DFT results

Formula & Space group & Case & experimental value & Functional & Remark & Result \\
\hline
S4 Sb1 Sr1 & P$\bar{1}$ & +3% (001) biaxial strain & - & LDA & - & direction-averaged hole mass m$_h$ (harmonic mean) 1.354 m₀ \\
C8H12 & C2/c & at 6 GPa & - & rVV10 & - & direction-averaged hole mass m$_h$ (harmonic mean) 4.188 m₀ \\
carbon ditelluride & Pa$\bar{3}$ & - & - & r2SCAN+D3(BJ) & doubtful: two programs disagree under rev-vdW-DF2 & direction-averaged hole mass m$_h$ (harmonic mean) 0.708 m₀ \\
Hg1 K1 Rb1 Te1 & F$\bar{4}$3m & - & - & r2SCAN & - & direction-averaged hole mass m$_h$ (harmonic mean) 0.636 m₀; G$_H$ 9.38 GPa; isotropic Young's modulus in the Voigt–Reuss–Hill (VRH) scheme 23.53 GPa; elastic tensor component C$_{11}$ 25.72 GPa; elastic tensor component C$_{12}$ 11.09 GPa \\
Hg2 S6 Se1 Te1 Zn6 & Imm2 & +1.6% (001) biaxial strain & - & r2SCAN & - & direction-averaged hole mass m$_h$ (harmonic mean) 0.300 m₀; E$_{strain}$ 2.427 meV per atom; ⟨σ$_∥$⟩ (tension positive) 1.117 GPa \\
YCO & C2/m & - & - & PBEsol & - & direction-averaged hole mass m$_h$ (harmonic mean) 2.293 m₀ \\
α-germanium(II) sulfide & - & - & hole mass 1.59 m_e (orthorhombic layered, along b, 77 K, ARPES) & rev-vdW-DF2 & - & direction-averaged hole mass m$_h$ (harmonic mean) 0.447 m₀ \\
ordered In$_{0.2}$Al$_{0.8}$Sb & Imm2 & - & - & r2SCAN & - & direction-averaged hole mass m$_h$ (harmonic mean) 0.203 m₀ \\
rhombohedral KNbO3 & R3m & -4.5% biaxial strain in the (11-20) plane, other dimensions held & - & SCAN+rVV10 & doubtful & direction-averaged hole mass m$_h$ (harmonic mean) 1.408 m₀ \\
Br1 C3 F3 N2 S3 & P2$_1$/m & - & - & LDA & doubtful & direction-averaged hole mass m$_h$ (harmonic mean) 2.570 m₀ \\
Mg3 Pb5 S8 & R3m & lattice parameters set to Mg$_3$Cd$_5$S$_8$ values & - & r2SCAN & - & direction-averaged hole mass m$_h$ (harmonic mean) 0.697 m₀ \\
B1 Ga3 P4 & I$\bar{4}$2m & - & - & r2SCAN & - & direction-averaged hole mass m$_h$ (harmonic mean) 0.261 m₀ \\
α-trizinc diphosphide & - & - & - & PBEsol & doubtful: the gap is so narrow that the bands may be inverted & direction-averaged hole mass m$_h$ (harmonic mean) 0.202 m₀ \\
brownmillerite-type Sr$_2$In$_2$O$_5$ & - & - & - & PBEsol & doubtful & direction-averaged hole mass m$_h$ (harmonic mean) 0.731 m₀ \\
Li1 O6 Sc1 Zr2 & R3 & - & - & TASK & doubtful & direction-averaged hole mass m$_h$ (harmonic mean) 3.418 m₀ \\
Cd2 S7 Zn5 & R3m & - & - & r2SCAN & - & direction-averaged hole mass m$_h$ (harmonic mean) 0.520 m₀ \\
SrHOCl & P63mc & - & - & MS-PBEl & doubtful & direction-averaged hole mass m$_h$ (harmonic mean) 6.729 m₀ \\
Bi2OS2 & P4/nmm & - & - & rVV10 & - & direction-averaged hole mass m$_h$ (harmonic mean) 0.239 m₀; G$_H$ 26.51 GPa; isotropic Young's modulus in the Voigt–Reuss–Hill (VRH) scheme 70.05 GPa; elastic tensor component C$_{11}$ 129.5 GPa; elastic tensor component C$_{12}$ 68.25 GPa \\
AgHS & Aem2 & - & - & LDA & - & direction-averaged hole mass m$_h$ (harmonic mean) 0.489 m₀ \\
Mg3 O6 W1 & R3 & - & - & TASK & - & direction-averaged hole mass m$_h$ (harmonic mean) 1.995 m₀ \\
C2 N4 O4 S3 & C2/c & - & - & r2SCAN+rVV10 & - & direction-averaged hole mass m$_h$ (harmonic mean) 2.840 m₀ \\
Br6 Ca1 Si1 & R$\bar{3}$ & - & - & EV93 & doubtful & direction-averaged hole mass m$_h$ (harmonic mean) 4.052 m₀ \\
Bi1 Cs1 In1 K1 & R3m & at p = 0.5 GPa & - & r2SCAN & - & direction-averaged hole mass m$_h$ (harmonic mean) 0.654 m₀ \\
F6 Li1 Na1 Zr1 & P312 & - & - & OFR2 & doubtful & direction-averaged hole mass m$_h$ (harmonic mean) 6.721 m₀ \\